DFT results

We ran GGA-PBEsol on La2PSe (#15) and found that its volume per atom is 27.0 A^3/atom.
We ran GGA-PBEsol on Mn2AlZn (#123) and found that its volume per atom is 12.5 A^3/atom.
We ran r2SCAN+D3(BJ)-ATM on Ra2AsI (#166) and found that its volume per atom is 45.4 A^3/atom.
When SnPbGe4Si10 (#38) is calculated with GFN1-xTB (tight binding), the volume per atom is 24.1 A^3/atom.
We ran r²SCAN on K3MoSe4 (#217) and found that its volume per atom is 31.7 A^3/atom.
When Y2Ni2Te (P-6m2) is calculated with r2SCAN+rVV10, the volume per atom is 21.9 A^3/atom.
As measured, BaCrO4 (Pnma) has a volume of 15.38 Å³/atom (diffraction). When BaCrO4 (#63) is calculated with HSE, the volume per atom is 18.1 A^3/atom.
We ran r2SCAN+D3(BJ) on VSe2 (#194) and found that its volume per atom is 20.3 A^3/atom.